First-principles data

crystal  symmetry  case  functional  remark  LDA equilibrium volume [Å^3/atom]  formation energy in the local density approximation [eV atom⁻¹]  experimental value
PdHgPb  F-43m  compare: mixture  DFT-LDA  -  22.22  -0.172  -
SrBi  P6₃/mmc  compare: mixture  DFT-LDA  -  36.95  -0.902  -
La3YI2O12Cl2  P21212  compare: mixture  DFT-LDA  -  14.94  -2.300  -
Mo6IrSi  Pm-3  compare: mixture  DFT-LDA  -  14.51  -0.247  -
CaCdSn  P6̄2m  compare: structure  DFT-LDA  -  24.47  -0.586  -
cubic perovskite CaNiH₃  -  compare: mixture  DFT-LDA  -  8.14  -0.675  volume 8.96 Å³/atom (diffraction)
AcCl₃  P6₃/m  compare: elements  DFT-LDA  -  26.98  -2.756  volume 28.74 Å³/atom (diffraction)
K₄Cu₂Te₅  Imm2  compare: mixture  DFT-LDA  -  29.78  -0.630  -
TcAs  Pnma  compare: mixture  DFT-LDA  -  14.71  -0.244  -
LaNiSb  P63/mmc  compare: mixture  DFT-LDA  -  22.36  -0.887  -
Mg₃Cu₂Sn₃  Imm2  compare: mixture  DFT-LDA  -  20.50  -0.144  -
Na2AlSi  P4/nmm  compare: mixture  DFT-LDA  -  23.35  -0.060  -
YPd2Sb  Fm-3m  compare: elements  DFT-LDA  -  18.39  -0.885  -
CaNiN  P4/mmm  compare: structure  DFT-LDA  -  13.98  -0.877  CaNiN (P42/mmc): volume 14.98 Å³/atom (diffraction)
NiHg  Pm3̄m  compare: mixture  DFT-LDA  -  14.25  0.094  NiHg (P4/mmm): volume 13.99 Å³/atom (diffraction)
LiPdF₂  R3̄m  compare: mixture  DFT-LDA  -  9.92  -2.089  -
half-Heusler YNiBi  F4̄3m  compare: mixture  DFT-LDA  -  21.10  -0.777  -
BaRu2Sb2  I4/mmm  compare: mixture  DFT-LDA  -  22.83  -0.428  -
YPt₂  Fd3̄m  compare: structure  DFT-LDA  -  17.86  -1.134  volume 18.12 Å³/atom (diffraction)
SrCoSi₃  I4mm  compare: mixture  DFT-LDA  -  16.02  -0.547  -
MgTeO₄  Cmmm  compare: structure  DFT-LDA  -  10.82  -1.907  -
PdBe₁₂  I4/mmm  compare: mixture  DFT-LDA  -  8.08  -0.066  -
CsCl-type AgBr  -  compare: structure  DFT-LDA  -  20.31  -0.043  AgBr (Fm-3m): volume 24.04 Å³/atom (diffraction), formation enthalpy -100.42 kJ/mol, or -0.52039 eV/atom (298 K)
SrPd2Ga2  I4/mmm  compare: mixture  DFT-LDA  -  18.79  -0.731  -
PtGa  P213  compare: structure  DFT-LDA  -  14.39  -0.665  formation enthalpy -114.6 kJ/mol (298 K, direct synthesis calorimetry)
NdTbO₃  P3m1  compare: mixture  DFT-LDA  4f levels left out  13.92  -3.742  -
CuTe  F4̄3m  compare: structure  DFT-LDA  -  23.42  0.024  CuTe (Pmmn): volume 22.45 Å³/atom (diffraction), formation enthalpy -23.6 kJ/mol (powder, 298 K, emf)